Computed values

RbInCrCl6 (C2, #5) / r2SCAN+U+rVV10 / nearest-neighbour Cr–Cl distance 2.40 Å / nearest-neighbour In–Cl distance 2.47 Å / nearest-neighbour Rb–Cl distance 3.23 Å
Gd4Zn5Ge6 (Cmc21, #36) / r2SCAN meta-GGA / mean atomic volume 20.2 Å³ per atom; vs lab value: volume = 20.38 Å³/atom (diffraction)